In experiments on As2S3 (amorphous), the optical gap is 2.39 eV (298 K, approximate). When As₂S₃ (space group R-3m, #166) is calculated with HSEsol, the calculated E_g is 1.10 eV.
We ran SevenNet-0 (machine-learned potential) on RuCa₂O₄ (space group Cmce, #64) and found that its ΔE_f is -2.14 eV atom⁻¹.
We ran PBEsol on Co₃IrGeSi₃ (space group R3, #146) (under 6 GPa) and found that its cell volume per atom is 11.3 Å³/atom.
When rock-salt CsBr (space group Fm-3m) (-3% biaxial strain in the (001) plane) is calculated with PBEsol+D3(BJ), the energy difference ΔE with respect to the unstrained lattice is 13.15 meV atom⁻¹ and the mean biaxial stress (tension positive) is -1.780 GPa.
We ran HSE06 on RuPbO₃ (space group Pm-3m, #221) and found that its highest spin moment of any atom is 1.359 μB.
We ran SCAN on AlGa₅As₆ (space group P31m, #157) and found that its hole conductivity effective mass (directional harmonic mean) is 0.143 m₀.
We ran PBEsol on TiPbO₃ (space group R3m, #160) (under uniaxial strain of +2% in the [0001] direction) and found that its mean transverse normal strain is -0.308 %.
We ran MEAM (force field) on AlN (space group Fm-3m, #225) (-4.5% isotropic strain within the (110) plane) and found that its energy difference ΔE with respect to the unstrained lattice is 87.17 meV atom⁻¹ and its mean biaxial stress (tension positive) is -40.89 GPa.
When BiNaF₂Br₂ (space group P4mm, #99) (-1% isotropic strain within the (001) plane) is calculated with SevenNet-l3i5 (machine-learned potential), the cell volume per atom is 19.7 Å³/atom.
We ran HSE06 on ZrCe₂O₆ (space group P-3m1, #164) and found that its calculated E_g (direct) is 3.314 eV.
When Co₆MoTa (space group P4/mmm, #123) is calculated with PET-OMat-S (machine-learned potential) (remark: without LO-TO splitting), the highest optical phonon frequency at Γ is 252 cm-1.
We ran SCAN on HfMgO₃ (space group P4mm, #99) (same cell size and shape as MgTiO₃) (remark: doubtful) and found that its hole conductivity effective mass (directional harmonic mean) is 1.376 m₀.
When PbZnTe2 (space group R-3m) (on the lattice of PbCdTe2) is calculated with PBEsol, the average nearest-neighbor distance is 3.041 angstrom and the Zn-site bond length averaged over the 6 nearest neighbours is 2.964 angstrom.
When unstrained AgCl (Fm-3m) is measured, the band gap is 3.2 eV (298 K). When AgCl (space group Fm-3m, #225) (same cell size and shape as AgBr) is calculated with PBE, the calculated E_g is 0.99 eV.
When a sheet of SnSSe is calculated with HSE06@PBE (remark: doubtful), the ionization energy is 5.96 eV.
When InGa3S4 (space group P3m1) (+1% biaxial strain in the (0001) plane) is calculated with rev-vdW-DF2, the cell volume per atom is 23.3 Å³/atom.
Experimentally, unstrained SnZnCu2Se4 (I-42m) has a volume of 22.93 Å³/atom (diffraction). When kesterite SnZnCu₂Se₄ (+2.4% isotropic strain within the (001) plane) is calculated with PBEsol, the cell volume per atom is 23.1 Å³/atom.
When MgZnO2 (space group P3m1) (at 2.5 GPa) is calculated with PBEsol, the a-axis lattice constant is 3.251 angstrom, the c-axis lattice parameter is 5.089 angstrom, the D_calc is 4.339 g cm⁻³, the average nearest-neighbor distance is 1.962 angstrom, the distance from zinc to the closest atom in its first coordination shell is 1.971 angstrom and the longest Zn–X distance (X = first-shell neighbor) is 1.971 angstrom.
We ran GFN1-xTB (tight binding) on SnPb₄Te₅ (space group C2/m, #12) and found that its B_0 is 98 GPa.
We ran PET-OMAD-S (machine-learned potential) on Cu₂AgAu (space group P4/mmm, #123) and found that its cell volume per atom is 14.1 Å³/atom.
When Co₆Fe₅Ti (space group P2/m, #10) is calculated with LDA, the a-axis lattice constant is 6.159 angstrom, the b-axis length is 2.848 angstrom, the c-axis lattice parameter is 7.777 angstrom, the D_calc is 8.747 g cm⁻³, the average nearest-neighbor distance is 2.390 angstrom and the β angle of the conventional unit cell is 108.7 degrees.
We ran PBE on InZn (space group Pmma, #51) and found that its calculated E_g is 0.00 eV.
In experiments on GeO2 (amorphous), the formation enthalpy is -128.4 kcal/mol (298 K). We ran rVV10 on beta-quartz GeO₂ (remark: doubtful: it includes the strain energy of another functional's geometry) and found that its ΔE_f is -1.52 eV atom⁻¹.
When Li2FeO3 (space group C2/m) (-1% biaxial strain in the (001) plane) is calculated with PBEsol, the net spin moment is 0.33 μB per atom.